In the lab, Dy2O3 (Ia-3) shows a band gap of 5.0 eV. According to r2SCAN, trigonal dysprosium oxide (space group P3m1, trigonal) (remark: 4f levels left out) has a calculated band gap of 3.80 eV.
At the r²SCAN+rVV10 level, hexagonal ordered WTe0.5Se1.5 (space group P-6m2, hexagonal) shows a calculated band gap of 0.77 eV.
According to HSE06, cubic potassium auride (space group Pm-3m, cubic) has a calculated band gap of 0.00 eV.
When La2Sn2O7 (Fd-3m) is measured, the band gap is 4.3 eV (pyrochlore). According to DD-r²SCANH with spin-orbit coupling, pyrochlore lanthanum stannate has a calculated band gap of 5.46 eV.
At the DD-r²SCANH level, tetragonal Ca2Al6O11 (space group P42/mnm, tetragonal) shows a calculated band gap of 8.30 eV.
At the r2SCAN level, Ca3CdS4 (space group Pm-3m) shows a calculated band gap of 0.77 eV.
According to HSE06, Si2BC2P (space group Cmc21) has a calculated band gap of 2.43 eV.
At the HSE06+D3 level, tetragonal CoSiN2 (space group I-42d, tetragonal) shows a calculated band gap of 3.19 eV.
According to r2SCAN, orthorhombic SnMoO4 (space group Pnma, orthorhombic) has a calculated band gap of 2.56 eV.
According to r2SCAN, AgCuHgSiSe4 (space group I-4) has a calculated band gap of 0.17 eV.
At the HSE06 level, tetragonal Mg3Mo2F12 (space group P-421m, tetragonal) shows a calculated band gap of 3.91 eV.
According to HSE06, cubic iridium(III) sulfate (space group Ia-3d, cubic) has a calculated band gap of 3.85 eV.
At the r²SCAN+rVV10 level, Ra3BiI3 (space group Pm-3m) shows a calculated band gap of 1.11 eV.
According to HSE06, rhombohedral molybdenum disulfide has a calculated band gap of 1.43 eV.
At the HSE06 level, Cs2NaTa2As4O12Cl (space group Fd-3) shows a calculated band gap of 4.35 eV.
According to HSE06, SnGe3Se4 (space group Pm) has a calculated band gap of 1.18 eV.
According to HSE06, monoclinic Dy2MgGeO6 (space group P21/c, monoclinic) (remark: 4f levels left out) has a calculated band gap of 6.71 eV.
According to HSE06, orthorhombic Li6Ba8Mg2NF23 (space group Immm, orthorhombic) has a calculated band gap of 3.84 eV.
At the HSE06 level, monoclinic CaY2HfTe6 (space group C2/m, monoclinic) shows a calculated band gap of 1.30 eV.
Experimentally, Ag2CrO4 (Pnma) has a band gap of 1.69 eV (orthorhombic, powder, 300 K, UV-vis diffuse reflectance). According to r2SCAN, orthorhombic silver chromate has a calculated band gap of 1.49 eV.
At the r²SCAN+rVV10 level, tetragonal MgIn3Te4 (space group I-42m, tetragonal) shows a calculated band gap of 0.00 eV.
In experiments on TiO2 (Pbca), the band gap is 3.0 eV (brookite). According to HSE06, brookite (titanium dioxide) has a calculated band gap of 3.90 eV.
According to HSE06, BaAl2ZrO6 (space group C2/c) has a calculated band gap of 6.39 eV.
According to HSE06, orthorhombic BaYScTe4 (space group Pnma, orthorhombic) has a calculated band gap of 1.30 eV.
At the HSE06 level, Cs12Bi3CuO11 (space group P1) shows a calculated band gap of 2.58 eV.
According to HSE06, rhombohedral YAl4N5 (space group R3m, rhombohedral) has a calculated band gap of 3.49 eV.
At the GW (G0W0 from r²SCAN) level, monoclinic Li2HgAl2S5 (space group C2, monoclinic) (start: r²SCAN) shows a calculated band gap of 3.96 eV.
At the DD-r²SCANH with spin-orbit coupling level, trigonal GeSb2Br2 (space group P-3m1, trigonal) shows a calculated band gap of 0.87 eV.
In the lab, SnI2 (C2/m) shows a band gap of 2.4 eV. According to HSE06, SnI2 (space group P-3m1) has a calculated band gap of 2.33 eV.
According to DD-r²SCANH, monoclinic Si41C39 (space group Cm, monoclinic) has a calculated band gap of 3.15 eV.
According to HSE06, TlMgF3 (space group Pm-3m) has a calculated band gap of 5.20 eV.
Measurements on IrGe (Pnma) find a band gap of 0 eV (B13, MnP type, a metal, no gap). According to HSE06, orthorhombic IrGe (space group Pnma, orthorhombic) has a calculated band gap of 0.00 eV.